BeSb₂Sr₂ [Ibam, No. 72] was studied in r²SCAN+rVV10, where its E_f equals -0.9 eV/atom. The (105) face of AcSi₂ [I4₁/amd, No. 141] was studied in r²SCAN+rVV10, where its specific surface energy equals 0.9 J/m2. K₃Sc₄Te₈ [R3̄m, No. 166] was studied in r²SCAN+rVV10, where its ρ_calc equals 4.58 g/cm³, its energy relative to competing phases equals 47 meV atom⁻¹, its cohesive energy Ec equals 4.03 eV/atom and its density of states at the Fermi energy equals 0.19 per eV per atom. Within r2SCAN meta-GGA, the (210) face of magnesium gallate [P4₁22, No. 91] is found to have a specific surface energy of 1.6 J/m2. A helium interstitial defect in Al₂Bi₂KRu₆Ti₆ [Amm2, No. 38] was studied in r2SCAN meta-GGA, where its change in total magnetization of the cell upon insertion of one He atom equals 0.00 μ_B. Within r²SCAN+rVV10, K5TlBi4Se2S8 [R-3m] is found to have an average volume per atom of 27 A^3/atom. Within r²SCAN+rVV10, tin monoselenide [Cmcm, No. 63] is found to have an average volume per atom of 27 A^3/atom. Experimentally, SnSe (Fm-3m) has a volume of 27.27 Å³/atom (diffraction). Na3ScGe2Se6 [C2] was studied in r²SCAN+rVV10, where its K0 equals 30 GPa. LiAc2AgO4 [P21] was studied in r2SCAN meta-GGA, where its net spin moment equals 0.0 μB/atom. Within r²SCAN+rVV10, the (213) surface of CoZn3 [I4/mmm] is found to have an E_vac − EF of 4.5 eV. Within r²SCAN+rVV10, Mg2In4SeS7 [Cm] is found to have an E_f of -1.0 eV/atom. C₄CaNb₃ [R3̄m, No. 166] was studied in r2SCAN meta-GGA, where its net spin moment equals 0.0 μB/atom.